Simulation summary

rhombohedral CrTlS₂ [R3̄m] was studied in r2SCANh, where its computed minimum direct band gap equals 1.71 eV and its D_calc equals 6.41 g/cm3.
Within HSE06 hybrid DFT, rhombohedral AlLi₂KF₆ [R3̄] is found to have a computed minimum direct band gap of 9.53 eV.
Within HSE06+D3, cubic PtO₂ [Pa3̄] is found to have a cell volume per atom of 9.6 Å^3/atom.
LiGaS2 [I-42d] was studied in vdW-DF3-opt2, where its cell volume per atom equals 19.9 Å^3/atom. In the lab, LiGaS2 (Pna21) shows a volume of 20.01 Å³/atom (diffraction).